1. Pm-3m AuZn(110) on I4/mmm Ba2ZnN2(001): r2SCAN+rVV10 with HSE06 band edges (remark: this method failed a lab check: a barrier's change between two metals on one substrate) electron barrier 0.964 eV, hole barrier 0.220 eV
2. Pm-3m VRh3(110) with a Cmcm yttrium monosilicide (111) overlayer: r2SCAN+rVV10 work of separation 4.10 J/m², shortest distance across 2.32 Å, contact potential -0.535 eV
3. R-3m LiPb(11-20) on I4/mmm Li2CN2(101): r2SCAN+rVV10 shortest distance across 2.12 Å, interface dipole 1.30 eV
4. P-6m2 TaN(11-20) on P42/mnm TaO2(100), fit 2: r2SCAN+rVV10 work of separation 2.73 J/m², shortest distance across 2.08 Å, contact potential 0.295 eV
5. Te2O5 (space group P21): r²SCAN volume 14.2 Å³ per atom; vs experimental value: volume 13.85 Å³/atom (diffraction)
6. amorphous Nb1O1.82N0.45 on 4H-SiC: r2SCAN with hybrid band edges (remark: a learned potential made the glass; this method failed a lab check: barrier for electrons) electron barrier -0.713 eV
7. P4/nmm thorium oxyselenide (001)/P63/mmc molybdenum diselenide (0001) heterojunction: r2SCAN+rVV10 with HSE06 band edges valence offset (film less substrate) -0.893 eV, conduction offset (film less substrate) -0.983 eV
8. Fm-3m copper(100) with a P-6m2 molybdenum phosphide (10-10) overlayer: r2SCAN+rVV10 work of separation 3.03 J/m², shortest distance across 2.21 Å, contact potential 0.730 eV
9. Cmce Ba2PdF6(100) with a Pa-3 platinum diarsenide (100) overlayer: r2SCAN+rVV10 work of separation 0.775 J/m², shortest distance across 2.25 Å, interface dipole 0.440 eV
10. Zn on InGaAs2(110): r2SCAN with HSE06 band edges (remark: this method failed a lab check: a barrier's change between two contacts on one III–V crystal; this method failed a lab check: a barrier's change between two nitrides or other such compounds on Si or Ge) electron barrier 0.0728 eV, hole barrier 0.446 eV
11. Ia-3 gadolinium oxide (110)/Fm-3m magnesium sulfide (100) heterojunction: r2SCAN+rVV10 with HSE06 band edges (remark: 4f levels left out) valence offset (film less substrate) -2.13 eV, conduction offset (film less substrate) -0.570 eV
12. I41/amd ScPO4(110) on C2/m Ga2O3(100): r2SCAN+rVV10 work of separation 0.600 J/m², shortest distance across 2.06 Å, interface dipole -0.165 eV
13. interface of In0.8125Ga0.1875P0.625Sb0.375 with In0.4375Al0.5625P0.625Sb0.375, (001) orientation, at the in-plane lattice constant of GaAs0.125Sb0.875: HSE06+SOC hole barrier from the first layer into the second 0.151 eV, computed first layer's gap 0.610 eV
14. P21/c BaO2H2(10-1) with a Fm-3m silver(111) overlayer, lattice match 2: r2SCAN+rVV10 (remark: this method failed a lab check: work of separation) work of separation 0.499 J/m²
15. Fm-3m platinum(100) on Ia-3 lutetium oxide (100): r2SCAN+rVV10 with HSE06 band edges (remark: this method failed a lab check: a barrier's change between two metals on one substrate) electron barrier 2.86 eV, hole barrier 2.85 eV
16. F-43m gallium phosphide (110) with a F-43m aluminum antimonide (110) overlayer: r2SCAN+rVV10 work of separation 0.886 J/m², shortest distance across 2.40 Å, interface dipole -0.134 eV
17. interface of gallium nitride with In0.0625Al0.4375Ga0.5N, (10−10) orientation, at the in-plane lattice constant of GaN: HSE06+SOC electron barrier from the first layer into the second 0.268 eV, computed first layer's gap 3.22 eV, computed second layer's gap 3.73 eV
18. bismuth oxychloride/ZnPS3 van der Waals heterostructure: r2SCAN+rVV10 binding energy 12.4 meV/Å², spacing 3.36 Å, interface dipole -0.0150 eV
19. F-43m cadmium telluride (110) with an Immm CsS(011) overlayer: r2SCAN+rVV10 work of separation 0.172 J/m², shortest distance across 3.66 Å, interface dipole -0.903 eV
20. Ba2CaP2 (space group Cmcm): r2SCAN+rVV10 volume 33.0 Å³ per atom
21. interface of ZnxCd1−xSe (x = 0.4375) with HgxMg1−xSe (x = 0.25), (001) orientation, at the in-plane lattice constant of Zn0.375Cd0.625Se: HSE06+SOC electron barrier from the first layer into the second 0.176 eV, hole barrier from the first layer into the second 0.336 eV, computed first layer's gap 1.67 eV, computed second layer's gap 2.18 eV
22. Pm-3m NbRh3(111) on Fm-3m Th(111): r2SCAN+rVV10 work of separation 4.17 J/m², shortest distance across 2.60 Å, contact potential 1.50 eV
23. P4/nmm lanthanum copper oxysulfide (101)/P63mc aluminum nitride (10-10) heterojunction: r2SCAN+rVV10 with HSE06 band edges valence offset (film less substrate) 1.53 eV, conduction offset (film less substrate) -1.25 eV
24. Mo(110) on LiTaO3(11−20) (lithium niobate structure): r2SCAN+rVV10 spacing 1.50 Å
25. I-4 zinc indium selenide (100) with a C2/c lithium orthotantalate (001) overlayer: r2SCAN+rVV10 work of separation 0.208 J/m², shortest distance across 2.74 Å, interface dipole 0.377 eV
26. P63/mmc Ta2AlC(0001) on I-43d Y2C3(110), fit 2: r2SCAN+rVV10 work of separation 3.14 J/m², shortest distance across 2.05 Å, contact potential 2.43 eV
27. C2/c LiTa3O8(110) with an Im-3m molybdenum(110) overlayer: r2SCAN+rVV10 shortest distance across 2.08 Å, interface dipole -1.04 eV
28. Fd-3m zinc ferrite (100)/C2/m gallium oxide (100) heterojunction: r2SCAN+rVV10 with HSE06 band edges valence offset (film less substrate) 0.668 eV, conduction offset (film less substrate) -0.612 eV
29. CuPd(110)/aluminum fluoride (10−10) (rhombohedral trifluoride structure): r2SCAN+rVV10 spacing 2.51 Å
30. P63/mmc indium monoselenide (0001) with a Fm-3m yttrium phosphide (100) overlayer: r2SCAN+rVV10 shortest distance across 3.29 Å, interface dipole -0.234 eV
31. I41/amd titanium dioxide (101) with a P63/mmc vanadium aluminum carbide (0001) overlayer: r2SCAN+rVV10 (remark: this method failed a lab check: work of separation) work of separation 2.54 J/m²
32. AlTi4N3 (space group P63/mmc): r²SCAN volume 11.2 Å³ per atom; vs experimental value: volume 11.33 Å³/atom (diffraction)